When Ti2CoSi (F-43m) (+2% biaxial strain in the (001) plane) is calculated with DFT (PBE), the mass density is 5.447 g/cm^3, the ⟨d_NN⟩ is 2.626 Å, the shortest Co–X distance (X in the first shell) is 2.626 Å, the longest Co–neighbour distance in the first coordination sphere is 2.626 Å and the ε_zz (z normal to the (001) plane) is -1.868 %.

We ran DFT (PBEsol) on CrTaNb2N4 (#166) and found that its mass density is 9.858 g/cm^3, its ⟨d_NN⟩ is 2.137 Å, its a-axis lattice constant is 3.061 Å, its lattice parameter c is 29.58 Å and its average distance from the Cr site to its 6 nearest neighbors is 2.073 Å.

When TaSiC2 (#156) (P3m1-type order, 25% pairs of dissimilar atoms) is calculated with DFT (PBEsol), the mass density is 7.970 g/cm^3, the ⟨d_NN⟩ is 1.961 Å, the a-axis lattice constant is 3.199 Å and the lattice parameter c is 21.92 Å.

We ran DFT (PBEsol) on MgBe2P2 (#164) and found that its mass density is 2.465 g/cm^3, its ⟨d_NN⟩ is 2.289 Å, its a-axis lattice constant is 3.625 Å, its lattice parameter c is 6.174 Å and its average distance from the P site to its 4 nearest neighbors is 2.201 Å. In the lab, it shows a = 3.65, c = 6.222 Å (Guinier X-ray powder diffraction).

When CuInTe2 (#122) is calculated with r2SCAN meta-GGA, the mass density is 5.937 g/cm^3, the ⟨d_NN⟩ is 2.645 Å, the a-axis lattice constant is 6.233 Å, the lattice parameter c is 12.48 Å and the average distance from the Te site to its 4 nearest neighbors is 2.706 Å. In experiments on it, the density is 6.1 g/cm³ (chalcopyrite) and a = 6.179, c = 12.36 Å (tetragonal).

When BaAl4 (#139) is calculated with DFT (PBEsol), the mass density is 3.533 g/cm^3, the ⟨d_NN⟩ is 2.841 Å, the a-axis lattice constant is 4.528 Å, the lattice parameter c is 11.25 Å and the average distance from the Ba site to its 16 nearest neighbors is 3.539 Å. Experiment gives it a density of 3.54 g/cm³ (X-ray density) and a = 4.566, c = 11.278 Å (body-centred tetragonal BaAl4 type).

When wurtzite HgSe is calculated with PBE+D3(BJ), the mass density is 7.884 g/cm^3, the ⟨d_NN⟩ is 2.672 Å, the a-axis lattice constant is 4.362 Å, the lattice parameter c is 7.146 Å and the shortest interatomic distance involving Hg is 2.672 Å. In experiments on HgSe (tiemannite, F-43m), the density is 8.24 g/cm³ (calculated from X-ray cell).

When As3Fe2AlO9 (#65) is calculated with DFT (PBEsol), the mass density is 5.514 g/cm^3, the ⟨d_NN⟩ is 1.908 Å, the a-axis lattice constant is 5.358 Å, the length of lattice vector b is 15.82 Å, the lattice parameter c is 3.607 Å and the average distance from the As site to its 12 nearest neighbors is 2.602 Å.

When α-MgPd3 (I4/mmm) is calculated with DFT (PBE), the mass density is 9.135 g/cm^3, the ⟨d_NN⟩ is 2.795 Å, the a-axis lattice constant is 3.967 Å, the lattice parameter c is 15.87 Å and the average distance from the Mg site to its 12 nearest neighbors is 2.806 Å. Measurements on it find a = 3.923, c = 15.653 Å (powder X-ray diffraction).

When Al4TeSeS2 (#156) is calculated with PBE+D3(BJ), the mass density is 3.235 g/cm^3, the ⟨d_NN⟩ is 2.440 Å, the a-axis lattice constant is 3.726 Å, the lattice parameter c is 16.17 Å and the average distance from the Al site to its 4 nearest neighbors is 2.474 Å.

We ran DFT (PBE) on NaLiB2O4 (C2) and found that its mass density is 2.950 g/cm^3, its ⟨d_NN⟩ is 1.658 Å, its a-axis lattice constant is 6.338 Å, its length of lattice vector b is 19.43 Å, its lattice parameter c is 4.476 Å and its cell angle beta (conventional cell) is 134.9 °.

When Zr2Si4C3Ge3 (#156) is calculated with DFT (PBEsol), the mass density is 4.356 g/cm^3, the ⟨d_NN⟩ is 2.138 Å, the a-axis lattice constant is 3.730 Å, the lattice parameter c is 17.36 Å and the mean first-shell distance at the Zr site is 2.159 Å.

When fluorite TiO2 is calculated with DFT (PBEsol), the mass density is 4.865 g/cm^3, the ⟨d_NN⟩ is 2.069 Å, the a-axis lattice constant is 4.777 Å and the shortest interatomic distance involving Ti is 2.069 Å. As measured, TiO2 (phase not stated) has a density of 4.26 g/cm³ (theoretical density).

We ran DFT (PBE) on LuTlSeTe (R3m) and found that its mass density is 7.760 g/cm^3, its ⟨d_NN⟩ is 3.040 Å, its a-axis lattice constant is 4.249 Å, its lattice parameter c is 24.06 Å and its average distance from the Lu site to its 6 nearest neighbors is 2.950 Å.

When Zr6GaSn (P-6m2) is calculated with DFT (PBE), the mass density is 7.056 g/cm^3, the ⟨d_NN⟩ is 3.082 Å, the a-axis lattice constant is 6.234 Å, the lattice parameter c is 5.145 Å and the average distance from the Zr site to its 12 nearest neighbors is 3.131 Å.

When GeHf3O8 (C2/m) is calculated with DFT (PBE), the mass density is 8.524 g/cm^3, the ⟨d_NN⟩ is 1.996 Å, the a-axis lattice constant is 9.481 Å, the length of lattice vector b is 6.326 Å, the lattice parameter c is 4.782 Å and the cell angle beta (conventional cell) is 90.22 °.

We ran DFT (PBEsol) on Pt2Ge (#194) and found that its mass density is 16.76 g/cm^3, its ⟨d_NN⟩ is 2.570 Å, its a-axis lattice constant is 4.206 Å, its lattice parameter c is 5.986 Å and its mean first-shell distance at the Pt site is 2.824 Å.

We ran DFT (PBE) on InAlAsBi (#6) and found that its mass density is 5.679 g/cm^3, its ⟨d_NN⟩ is 2.635 Å, its a-axis lattice constant is 6.309 Å, its length of lattice vector b is 4.435 Å, its lattice parameter c is 8.898 Å and its cell angle beta (conventional cell) is 90.10 °.

When RePd9 (#187) is calculated with DFT-LDA, the mass density is 13.34 g/cm^3, the ⟨d_NN⟩ is 2.695 Å, the a-axis lattice constant is 2.714 Å, the lattice parameter c is 22.33 Å and the average distance from the Pd site to its 12 nearest neighbors is 2.725 Å.

We ran r2SCAN meta-GGA on Ag2AuSn (#216) and found that its mass density is 11.55 g/cm^3, its ⟨d_NN⟩ is 2.917 Å, its a-axis lattice constant is 6.736 Å and its average distance from the Ag site to its 8 nearest neighbors is 2.917 Å.

When HfSnO4 (#164) is calculated with PBE+D3(BJ), the mass density is 7.215 g/cm^3, the ⟨d_NN⟩ is 2.110 Å, the a-axis lattice constant is 3.227 Å, the lattice parameter c is 9.218 Å and the average distance from the O site to its 3 nearest neighbors is 2.110 Å.

When Ca3Ti2SnO9 (#123) is calculated with DFT (PBEsol), the mass density is 4.447 g/cm^3, the ⟨d_NN⟩ is 2.085 Å, the a-axis lattice constant is 3.910 Å, the lattice parameter c is 11.69 Å and the average distance from the Ca site to its 12 nearest neighbors is 2.763 Å.

We ran PBE+D3(BJ) on InB2Sb3 (P-6m2) and found that its mass density is 6.124 g/cm^3, its ⟨d_NN⟩ is 2.335 Å, its a-axis lattice constant is 3.717 Å, its lattice parameter c is 22.74 Å and its mean first-shell distance at the In site is 2.265 Å.

When HfZr2CrN4 (#99) is calculated with DFT (PBE) (remark: not the ground state), the mass density is 8.511 g/cm^3, the ⟨d_NN⟩ is 2.157 Å, the a-axis lattice constant is 3.201 Å, the lattice parameter c is 8.928 Å and the average distance from the Cr site to its 6 nearest neighbors is 2.219 Å.

We ran DFT (PBEsol) on Fe2Co (#139) (remark: not the ground state) and found that its mass density is 8.963 g/cm^3, its ⟨d_NN⟩ is 2.439 Å, its a-axis lattice constant is 2.444 Å, its lattice parameter c is 10.59 Å and its average distance from the Co site to its 12 nearest neighbors is 2.440 Å.

When VReSTe3 (P3m1) is calculated with PBE+D3(BJ), the mass density is 8.536 g/cm^3, the ⟨d_NN⟩ is 2.581 Å, the a-axis lattice constant is 3.389 Å, the lattice parameter c is 12.75 Å and the average distance from the V site to its 6 nearest neighbors is 2.515 Å.

When NbMo2WS8 (#187) is calculated with PBE+D3(BJ), the mass density is 5.706 g/cm^3, the ⟨d_NN⟩ is 2.417 Å, the a-axis lattice constant is 3.186 Å, the lattice parameter c is 24.00 Å and the average distance from the W site to its 6 nearest neighbors is 2.414 Å.

We ran DFT (PBE) on ZrGeO4 (P-421m) and found that its mass density is 5.528 g/cm^3, its ⟨d_NN⟩ is 1.955 Å, its a-axis lattice constant is 4.686 Å, its lattice parameter c is 6.235 Å and its average distance from the Zr site to its 6 nearest neighbors is 2.103 Å.

We ran DFT-LDA on InGa7Sb8 (#156) and found that its mass density is 5.739 g/cm^3, its ⟨d_NN⟩ is 2.638 Å, its a-axis lattice constant is 4.305 Å, its lattice parameter c is 28.43 Å and its average distance from the Sb site to its 4 nearest neighbors is 2.647 Å.

When Cd4SeTe3 (#8) (Cm-type order, 46% pairs of dissimilar atoms) is calculated with DFT (PBEsol), the mass density is 5.791 g/cm^3, the ⟨d_NN⟩ is 2.720 Å, the a-axis lattice constant is 14.80 Å, the length of lattice vector b is 9.030 Å, the lattice parameter c is 10.77 Å and the cell angle beta (conventional cell) is 133.4 °.

We ran r2SCAN+rVV10 on SiPS3 (#7) and found that its mass density is 2.209 g/cm^3, its ⟨d_NN⟩ is 2.087 Å, its a-axis lattice constant is 6.339 Å, its length of lattice vector b is 7.311 Å, its lattice parameter c is 11.56 Å and its cell angle beta (conventional cell) is 119.4 °.

We ran DFT (PBEsol) on Ba3RuMn2O9 (#160) and found that its mass density is 6.587 g/cm^3, its ⟨d_NN⟩ is 2.099 Å, its a-axis lattice constant is 5.633 Å, its lattice parameter c is 21.11 Å and its average distance from the Ru site to its 6 nearest neighbors is 1.972 Å.